We ran r2SCAN on Mg$_3$BN$_3$(10$\bar{1}$0) [No. 194] and found that its γ$_{surf}$ is 1.09 J/m2.

We ran r2SCAN on HfAl4C4 [P-6m2] and found that its bulk modulus B$_0$ is 181 GPa.

We ran r2SCAN on the (01-18) surface of ScB3C3 [R-3c] and found that its γ$_{surf}$ is 1.68 J/m2.

When YAgF$_4$ [No. 62] is calculated with r2SCAN, the volume per atom is 13.0 Å^3/atom.

We ran r2SCAN+rVV10 on La$_8$Pb$_5$Sb [No. 82] and found that its formation enthalpy is -0.92 eV/atom.

We ran r2SCAN on Hf$_4$Zr$_{16}$O$_{37}$S [No. 1] and found that its ion-clamped dielectric constant (r²SCAN) is 5.45.

When NaGeSi$_2$BO$_8$ [No. 2] is calculated with r2SCAN+rVV10, the mass density is 3.23 g/cm³, the formation energy with respect to competing phases is 33 meV per atom and the crystal binding energy relative to isolated atoms is 5.98 eV/atom.

When Ti$_8$TaW$_{11}$N$_{20}$(001) [No. 6] is calculated with r2SCAN, the γ$_{surf}$ is 2.59 J/m2.

We ran r2SCAN+rVV10 on TlPrTe$_2$ [No. 166] and found that its volume per atom is 36.5 Å^3/atom.

We ran r2SCAN on the (10-10) surface of Li2ZnF4 [R-3] and found that its γ$_{surf}$ is 0.43 J/m2.

When v$_{N}^{0}$ in Ti$_{12}$Mo$_4$N$_{15}$ [No. 123] is calculated with r2SCAN, the change in net spin moment caused by a single vacancy is 0.00 Bohr magnetons.

When Cu$_2$Ti$_3$O$_8$ [No. 12] is calculated with r2SCAN+U+rVV10, the G is 68 GPa and the elastic modulus is 178 GPa.

As measured, Ca3(PO4)2 (β, R3c) has a formation enthalpy of -4136 kJ/mol (298 K). We ran HSEsol on gamma-Ca$_3$(PO$_4$)$_2$ and found that its formation enthalpy is -3.08 eV/atom.

Experimentally, GeTe (R3m) has a shear modulus of 23.4 GPa (ultrasonic pulse-echo time of flight) and a Young's modulus of 50.9 GPa (resonant ultrasound spectroscopy at room temperature). We ran r2SCAN on GeTe [No. 166] and found that its G is 16 GPa and its elastic modulus is 38 GPa.

When Ta$_3$Tl$_2$C$_2$ [No. 194] is calculated with r2SCAN, the volume per atom is 16.0 Å^3/atom.

We ran r2SCAN on Li$_{25}$Zr$_{12}$CN$_{23}$ [No. 1] and found that its formation enthalpy is -1.23 eV/atom.